Computed values

- RuCu2Al (space group F-43m), on the lattice of NiCu2Al: DFT (LDA) (remark: doubtful) density of states within about 0.2 eV of the Fermi level 0.322 states/eV per atom
- Al₂PSb (space group P-4m2), under uniaxial strain of +1.2% in the [110] direction: DFT (PBEsol) (remark: without LO-TO splitting) highest zone-center phonon frequency 381 cm⁻¹
- Na4BrCl3 (space group Pm-3m): rSCAN volume 23.0 Å³ per atom
- rock-salt strontium selenide, (001) biaxial strain, ε = -3%: DFT (PBEsol) volume 28.3 Å³ per atom [measured: unstrained SrSe (Fm-3m): volume 30.23 Å³/atom (diffraction)]
- NiAs-type SnPt (space group P6₃/mmc), at a pressure of 2 GPa: DFT (LDA) (remark: without LO-TO splitting) highest zone-center phonon frequency 202 cm⁻¹
- TaRhCo2 (space group P4/mmm): PET-OMat-S (machine-learned potential) (remark: without LO-TO splitting) highest zone-center phonon frequency 246 cm⁻¹
- cubic boron phosphide: PBEsol+D3(BJ) mean electron effective mass 0.30 electron masses [measured: electron mass 0.67 m_e (zincblende, 300 K)]
- PtHfSi (space group F-43m), (111) biaxial strain, ε = -1.5%: vdW-DF-cx energy relative to the unstrained cell 8.271 meV/atom, mean in-plane stress, positive in tension -4.756 GPa
- NaAsCO (space group R3m): SevenNet-0 (machine-learned potential) (remark: doubtful: it relaxed to a cell whose proportions differ from the given one's by over 8%; without LO-TO splitting) highest zone-center phonon frequency 2098 cm⁻¹
- B₃N₂P (space group I-4m2), (100) biaxial strain, ε = -1%: HSE06@PBE calculated band gap 2.11 eV
- BAl₂P₂As (space group P3m1): DFT (PBEsol) transverse speed of sound in a polycrystal 4.227 km/s, elastic Debye temperature 531.4 K
- ZrVC₂ (space group P-6m2): DFT (r2SCAN) resistivity times mean free path, ρλ (mean over directions) 18.02 10⁻¹⁶ Ω m², resistivity times mean free path, ρλ (in the basal plane) 29.66 10⁻¹⁶ Ω m², resistivity times mean free path, ρλ (along c) 10.10 10⁻¹⁶ Ω m², Poisson's ratio (Hill average) 0.335